First-principles data

Compound & Space group & Functional & Remark & top zone-centre optical mode [cm-1] & experiment \\
\hline
TaInB$_4$ & Pmmm, #47 & PBE & without LO-TO splitting & 916 & - \\
CaTiO3 & P4mm & PBE & without LO-TO splitting & 714 & - \\
In$_4$GaAs$_5$ & R3m, #160 & MACE-MPA-0 (machine-learned potential) & without LO-TO splitting & 233 & In0.8Ga0.2As (alloy, F-43m): highest zone-centre phonon 250 cm⁻¹ (far-infrared reflectivity) \\
MgZn$_4$O$_5$ & R$\bar{3}$m, #166 & rigid-ion Morse (force field) & without LO-TO splitting & 720 & - \\